DFT results

tetragonal Ca2PCl (space group I41/amd); HSE06; calculated band gap 2.12 eV
trigonal Ni2In2Ga intermetallic (space group P-3m1); r2SCAN; volume 16.2 Å³ per atom
hexagonal beryllium (space group P63/mmc); r2SCAN; density 1.89 g/cm³; energy above competing phases -1 meV/atom; cohesive energy 3.80 eV/atom; states at Fermi level 0.06 per eV per atom [measured: density 1.8 g/cm³ (fibre), cohesive energy 3.38 eV per atom (hcp, heat of sublimation)]
orthorhombic lead bromochloride (space group Pnma); r2SCAN+rVV10; net magnetic moment 0.00 μB per atom
Tl2CdCl4 (space group P21); r2SCAN+rVV10; net magnetic moment 0.00 μB per atom
monoclinic PdPt3Ga2Al2 intermetallic (space group P21); r2SCAN; net magnetic moment 0.00 μB per atom
Al2W3O12 (space group Pbcn); r2SCAN; net magnetic moment 0.00 μB per atom
Cu2O, doped with 10^20.5 cm⁻³ Na, grown at 1100 °C with anion share 0.55; our DFT code (r2SCAN); log10 of the compensating charge per cm³ 17.31
monoclinic GdBrCl2 (space group Cm); r2SCAN+rVV10; net magnetic moment 0.00 μB per atom
cubic PtBe2 intermetallic (space group Fd-3m); PBE; net magnetic moment 0.00 μB per atom
Br–Si(O)–Si–Br dimers at +1% strain; VASP (PBE, half hole); Si 2p shift of the right atom 0.55 eV
orthorhombic AcRuGa2 intermetallic (space group Cmcm); r2SCAN; net magnetic moment 0.00 μB per atom
(20-21)-oriented hexagonal lanthanum rhodium germanide LaRh6Ge4 surface (space group P-6m2); RPBE; adsorption energy of N by RPBE -0.10 eV; adsorption energy of O by RPBE -0.31 eV; adsorption energy of N less that of O by RPBE 0.22 eV
YRhSi3 (space group I4mm), no spin; r2SCAN; density 5.44 g/cm³; cohesive energy 5.52 eV/atom; states at Fermi level 0.29 per eV per atom
GaAs incorporating 50% GaP and 10^17.45 zinc atoms per cm³, grown at 550 °C with anion share 0.57 under a hydrogen pressure of 10^−1 bar and subsequently heat-treated at 550 °C; our DFT code (r2SCAN); log10 of the holes per cm³ 17.40; log10 of the solubility per cm³ 19.96; supersaturation -0.841 eV
orthorhombic NaVO3·H2O (space group Pna21); r2SCAN; net magnetic moment 0.00 μB per atom
tetragonal copper telluride Cu3Te2 (space group P4/nmm), compare: elements; LDA; volume in LDA 18.18 Å³ per atom; formation energy in LDA 0.000 eV per atom
trigonal Mg2Li3SbTe2 (space group P3m1); r2SCAN; net magnetic moment 0.00 μB per atom
trigonal lithium beryllium aluminum oxide LiBe3AlO5 (space group P3m1); r2SCAN; density 3.20 g/cm³; energy above competing phases 21 meV/atom; cohesive energy 6.03 eV/atom
orthorhombic CrICl (space group Pmmn); r2SCAN+rVV10; net magnetic moment 0.00 μB per atom
orthorhombic lithium hafnium osmium silicide LiHf2Os3Si3 (space group Amm2); PBEsol; formation energy -0.64 eV per atom
rhombohedral scandium aluminate (space group R-3); r2SCAN+rVV10; volume 10.0 Å³ per atom [measured: ScAlO3 (Pnma): volume 9.30 Å³/atom (293 K, diffraction)]
rhombohedral Ti3As2S6 (space group R-3m); r2SCAN+rVV10; formation energy -1.24 eV per atom
tetragonal cobalt(II) selenide; r2SCAN; net magnetic moment 0.00 μB per atom